{"formula": "CoNiAl₂", "sg": "Pmc2₁", "xc": "EAM (force field)", "remark": "doubtful: it relaxed to a cell whose proportions differ from the given one's by over 8%; without LO-TO splitting", "highest zone-center phonon frequency [cm⁻¹]": 428}
{"formula": "MoReS4", "sg": "Pm", "xc": "PBE+D3(BJ)", "remark": "without LO-TO splitting", "highest zone-center phonon frequency [cm⁻¹]": 402}
{"formula": "Si3GeSn2", "sg": "Imm2", "xc": "PET-OMat-S (machine-learned potential)", "remark": "without LO-TO splitting", "highest zone-center phonon frequency [cm⁻¹]": 425}
{"formula": "FeCo₂Zn", "sg": "P4/mmm", "xc": "PET-OMat-S (machine-learned potential)", "remark": "without LO-TO splitting", "highest zone-center phonon frequency [cm⁻¹]": 280}
{"formula": "ZnSnO₃", "sg": "C2/m", "xc": "SevenNet-0 (machine-learned potential)", "remark": "without LO-TO splitting", "highest zone-center phonon frequency [cm⁻¹]": 631}
{"formula": "ordered In₀.₆Ga₀.₄As", "sg": "Cm", "xc": "PET-OMAD-S (machine-learned potential)", "remark": "without LO-TO splitting", "highest zone-center phonon frequency [cm⁻¹]": 244, "measured": "In0.6Ga0.4As (alloy, F-43m): highest zone-centre phonon = 255 cm⁻¹ (far-infrared reflectivity)"}
{"formula": "HfTa₂C₃", "sg": "Immm", "xc": "PET-OMat-S (machine-learned potential)", "remark": "without LO-TO splitting", "highest zone-center phonon frequency [cm⁻¹]": 637}
{"formula": "ZnSiN2", "sg": "R3m", "xc": "DFT (PBEsol)", "remark": "without LO-TO splitting", "highest zone-center phonon frequency [cm⁻¹]": 1000}
{"formula": "CoCuAl", "sg": "I4mm", "xc": "MACE-MPA-0 (machine-learned potential)", "remark": "without LO-TO splitting", "highest zone-center phonon frequency [cm⁻¹]": 284}
{"formula": "TaNiAl₂", "sg": "I4̄m2", "xc": "EAM (force field)", "remark": "doubtful: it relaxed to a cell whose proportions differ from the given one's by over 8%; without LO-TO splitting", "highest zone-center phonon frequency [cm⁻¹]": 312}
{"formula": "HfWN₂", "sg": "P6̄m2", "xc": "PET-OMat-S (machine-learned potential)", "remark": "without LO-TO splitting", "highest zone-center phonon frequency [cm⁻¹]": 546}
{"formula": "GdYN₂", "sg": "P4/mmm", "xc": "DFT (PBEsol)", "remark": "without LO-TO splitting", "highest zone-center phonon frequency [cm⁻¹]": 413}
{"formula": "CoNiGeSi", "sg": "P21/m", "xc": "SevenNet-l3i5 (machine-learned potential)", "remark": "without LO-TO splitting", "highest zone-center phonon frequency [cm⁻¹]": 368}
{"formula": "CdCuSe2", "sg": "R3m", "xc": "MACE-MPA-0 (machine-learned potential)", "remark": "without LO-TO splitting", "highest zone-center phonon frequency [cm⁻¹]": 171}
{"formula": "TiSnS₂Se₂", "sg": "P2/m", "xc": "DFT-LDA", "remark": "without LO-TO splitting", "highest zone-center phonon frequency [cm⁻¹]": 332}
{"formula": "FeCoTe₂", "sg": "P4̄m2", "xc": "DFT-LDA", "remark": "without LO-TO splitting", "highest zone-center phonon frequency [cm⁻¹]": 309}
{"formula": "TiNiSi₄", "sg": "R3̄m", "xc": "PET-OMat-S (machine-learned potential)", "remark": "without LO-TO splitting", "highest zone-center phonon frequency [cm⁻¹]": 391}
{"formula": "Fe2PtNi", "sg": "Pmmm", "xc": "EAM (force field)", "remark": "without LO-TO splitting", "highest zone-center phonon frequency [cm⁻¹]": 280}
{"formula": "ScVGe4", "sg": "F222", "xc": "SevenNet-0 (machine-learned potential)", "remark": "without LO-TO splitting", "highest zone-center phonon frequency [cm⁻¹]": 275}
{"formula": "ordered In₀.₅Ga₀.₅Se", "sg": "P6₃mc", "xc": "DFT-LDA", "remark": "without LO-TO splitting", "highest zone-center phonon frequency [cm⁻¹]": 276}
{"formula": "RuNiGe₂", "sg": "Pmn2₁", "xc": "PET-OMat-S (machine-learned potential)", "remark": "without LO-TO splitting", "highest zone-center phonon frequency [cm⁻¹]": 290}
{"formula": "TiNbSi₂", "sg": "Cmmm", "xc": "DFT (PBEsol)", "remark": "without LO-TO splitting", "highest zone-center phonon frequency [cm⁻¹]": 382}
{"formula": "ordered Sn₀.₅Ge₀.₅Se₀.₅Te₀.₅", "sg": "R3m", "xc": "DFT (PBEsol)", "remark": "without LO-TO splitting", "highest zone-center phonon frequency [cm⁻¹]": 165}
{"formula": "ordered Hf₀.₅Zr₀.₅N", "sg": "C2/m", "xc": "DFT (PBE)", "remark": "without LO-TO splitting", "highest zone-center phonon frequency [cm⁻¹]": 508}